First-principles data

At the DFT-LDA level, BaInAlTe₄ (space group P4/nbm) shows a computed minimum direct band gap of 0.980 eV.

At the DFT (PBEsol) level, Ca₂AuBi (space group Fm3̄m) shows a computed band gap of 0.00 eV.

At the hybrid DFT (HSE06) level, W2NiAl3 (space group R-3m) (-4.5% uniaxial strain along [0001]) shows a DOS within ~0.2 eV of EF of 0.273 states/eV per atom, a total energy per atom referenced to zero strain of 41.51 meV per atom and an axial stress under uniaxial loading (tensile positive) of -22.37 GPa.

At the TASK level, Zn₃PCl₂I (space group Pm) shows a computed minimum direct band gap of 3.390 eV.

According to PET-OMat-S (machine-learned potential), V₆Cu₃Ag (space group Amm2) has a formation energy of 0.08 eV/atom.

According to DFT (r2SCAN), BaLa₂SnO₆ (space group R3) has a volume per atom of 16.9 Å3/atom.

According to DFT (PBEsol), TiSn₂O₆ (space group P3̄1m) has a min. optical phonon freq. at Γ (imag. as negative) of 77.33 cm⁻¹, a direction-averaged optical dielectric constant of 5.965, a n∞ (orientational average) of 2.442 and a refractive index difference ne − no of 0.001.

According to DD-PBE0, Sc₂Ga₃AlN₆ (space group Cmmm) has a computed minimum direct band gap of 1.917 eV.

According to SCAN0, BeCd₂Hg₂Se₅ (space group I4̄m2) has a computed minimum direct band gap of 1.606 eV.

At the r2SCAN+rVV10 level, CdSnSSe (space group P6̄m2) shows a formation energy of -0.54 eV/atom.

According to HSE06+D3(BJ), CdSn₃O₄ (space group Amm2) (remark: doubtful) has a computed minimum direct band gap of 1.880 eV.

At the SOGGA level, plattnerite (PbO₂) (ε_[100] = -1.5%, uniaxial) (remark: doubtful: the cells may differ in a second way, such as a distortion that only some of them made, so their differences needn't come from the stated change) shows a volume per atom of 14.0 Å3/atom. When unstrained PbO2 (P42/mnm) is measured, the volume is 13.88 Å³/atom (diffraction).

According to HSEsol, CuAl2-type FeGe₂ ((110) in-plane biaxial strain of +0.8%) has a DOS within ~0.2 eV of EF of 0.215 states/eV per atom, a spin polarisation of the electronic states near the Fermi level of 49.35 %, a largest single-site spin moment (m_max) of 2.565 μB, a total energy per atom referenced to zero strain of 1.475 meV per atom and a mean in-plane normal stress in the tension-positive convention of 2.015 GPa. Measurements on unstrained FeGe2 (I4/mcm) find an ordered moment of 1.2 μB (for Fe).

At the DFT (r2SCAN) level, Ti2PtNiGe2 (space group R3m) (+2% uniaxial strain along [0001]) shows an a of 4.071 Å, a lattice constant c of 20.51 Å, a mass density of 8.373 g/cm³, a ⟨dNN⟩ of 2.471 Å, a shortest Ni–X distance (X in the first shell) of 2.440 Å and a longest Ni bond length in the first coordination shell of 2.486 Å.

According to MS-B86bl, HfPt₂ (space group Cmcm) has a volume per atom of 16.7 Å3/atom.

At the DFT (r2SCAN) level, V₃Mo₂Rh (space group P4/mmm) (lattice fixed to that of Ta₃Mo₂Rh) shows a DOS within ~0.2 eV of EF of 0.856 states/eV per atom, an unscreened plasma energy averaged over polarisation directions of 3.205 eV, an ωp (basal plane) of 3.426 eV, a free-carrier plasma energy in the c direction of 2.708 eV, an orientationally averaged ρλ figure of merit of 15.66 10⁻¹⁶ Ω m² and a product of resistivity and electron mean free path in the ab plane of 13.58 10⁻¹⁶ Ω m².